DFT results

Q: What does DFT (PBEsol) give for full-Heusler Fe2MnSi?
A: The volume is 11 Å³ per atom.
Experiment gives it a volume of 10.92 Å³/atom (diffraction).

Task: estimate the PBEsol+SOC result for Mo3Ta2V2 in No. 12.
Answer: density of states within about 0.2 eV of the Fermi level 0.777 states/eV per atom

Q: What does MVS give for W3MoCu2Al10 in P4/mmm?
A: The calculated band gap is 0.0 eV.

Q: What does DFT (PBEsol) give for CdCsF5Rb2 in No. 71 (-0.75% biaxial strain in the (100) plane)?
A: The mean electron effective mass is 0.49 electron masses.

Q: What does vdW-DF2 give for CrLi3O8 in No. 121 (remark: doubtful)?
A: The mean electron effective mass is 3.26 electron masses.

Q: What does DFT (PBEsol) give for CoPdSn6 in No. 148?
A: The lowest optical phonon at the zone centre (negative if imaginary) is 28.16 cm⁻¹.

Q: What does r2SCAN meta-GGA give for C2GePTi4 in No. 187 (+1% uniaxial strain along [11-20])?
A: The mean transverse strain is -0.224 %.

Q: What does EAM (force field) give for Mo3Zr in No. 225?
A: The longitudinal speed of sound in a polycrystal is 6.192 km/s, the transverse speed of sound in a polycrystal is 3.154 km/s and the elastic Debye temperature is 410.2 K.

Q: What does r2SCAN meta-GGA give for Ga4HfMn2 in No. 71 (remark: doubtful)?
A: The volume is 16 Å³ per atom.

Q: What does PBEsol+SOC give for AgAu2Cu2Zn2 in No. 12?
A: The density of states within about 0.2 eV of the Fermi level is 0.286 states/eV per atom.

Task: estimate the HSE06+BSE result for C4H4O2 in No. 4.
Answer: binding energy of the lowest direct exciton 3.007 eV and energy of the lowest bright exciton 3.443 eV

Q: What does r2SCAN meta-GGA give for LiSnCl3 in Pm (remark: doubtful)?
A: The hole mass (harmonic mean over directions) is 2.394 m_e.

Q: What does r²SCAN+D4 give for C2N2Se3 in No. 62?
A: The volume is 21 Å³ per atom.
Experiment gives it a volume of 21.99 Å³/atom (diffraction).

Task: estimate the DFT-LDA result for CsI6MnSc in No. 149 (+3% biaxial strain in the (0001) plane).
Answer: largest spin moment on one atom 4.536 μB

Task: estimate the mBEEF result for LaPd2RhSi3Y2 in No. 38.
Answer: density of states within about 0.2 eV of the Fermi level 0.395 states/eV per atom

Q: What does PBEsol+DMFT give for CoNiSn4 in No. 97?
A: The largest lasting moment of a d shell in the paramagnet is 0.172 μB, the largest instantaneous moment of a d shell is 1.382 μB and the mass enhancement of the quasiparticles is 1.259.

Task: estimate the PET-OMat-S (machine-learned potential) result for BiO3Ti in No. 221.
Answer: volume 12 Å³ per atom

Task: estimate the PBEsol+SOC result for Eu4OSb2 in No. 139 (+2.4% biaxial strain in the (001) plane).
Answer: calculated band gap 0.0 eV

Task: estimate the DFT-LDA result for Ag2Li in No. 227.
Answer: formation energy -0.1 eV per atom

Task: estimate the SOGGA result for BaLiPt in No. 129.
Answer: shear modulus (Hill average) 18.84 GPa, Young's modulus (Hill average) 49.03 GPa, elastic constant C11 70.79 GPa, elastic constant C12 33.86 GPa, elastic constant C13 32.13 GPa and elastic constant C33 44.45 GPa

Task: estimate the r2SCAN meta-GGA result for AlAu2CuTe4 in No. 1.
Answer: volume 29 Å³ per atom

Task: estimate the DD-RSH-CAM result for C5FeSe5 in No. 15 (+1% biaxial strain in the (100) plane).
Answer: calculated band gap 2.7 eV

Q: What does DFT (PBEsol) give for C10GeSn3 in No. 160?
A: The volume is 11 Å³ per atom.

Q: What does DFT-LDA give for B4BiAsSb2 in Amm2 (-1.6% biaxial strain in the (001) plane)?
A: The onset of strong absorption (10 per μm) is 2.610 eV, the reflectance at 589 nm is 36.21 %, the refractive index at 589 nm is 4.020, the extinction coefficient at 589 nm is 0.085, the refractive index at 193 nm is 1.554 and the extinction coefficient at 193 nm is 3.264.

Q: What does r2SCAN meta-GGA give for AgPt5 in No. 123 (-0.8% biaxial strain in the (100) plane)?
A: The density of states within about 0.2 eV of the Fermi level is 1.319 states/eV per atom, the energy relative to the unstrained cell is 1.792 meV/atom and the mean in-plane stress, positive in tension is -2.409 GPa.

Task: estimate the DFT (PBEsol) result for AlY2Zn in No. 123.
Answer: formation energy -0.4 eV per atom

Q: What does DFT (PBEsol) give for Hf3In3Sc2 in No. 71?
A: The calculated band gap is 0.0 eV.

Q: What does DFT-LDA give for C12H12N2Te2 in P-1 (at 3 GPa)?
A: The volume is 9 Å³ per atom.
Measurements on C12H12N2Te2 (P-1) at ambient pressure find a volume of 11.63 Å³/atom (93 K, diffraction).

Task: estimate the AM05 result for Zr6InBi in Pm-3.
Answer: calculated band gap 0.0 eV

Task: estimate the r²SCAN+D3(BJ) result for Mo2Nb2S7Se in No. 156.
Answer: density 4.979 g/cm³, mean distance to the nearest neighbour 2.446 Å, lattice constant a 3.264 Å, lattice constant c 24.63 Å and mean distance from the Mo site to its 6 nearest neighbours 2.423 Å

Q: What does HSE06 hybrid DFT give for Ag2Al8Ni2RuW3 in No. 69?
A: The volume is 14 Å³ per atom.

Q: What does r2SCAN meta-GGA give for ScCoBC in Pmc21?
A: The density of states within about 0.4 eV of the Fermi level is 0.561 states/eV per atom and the energy relative to the Pmm2 order is -45.82 meV/atom.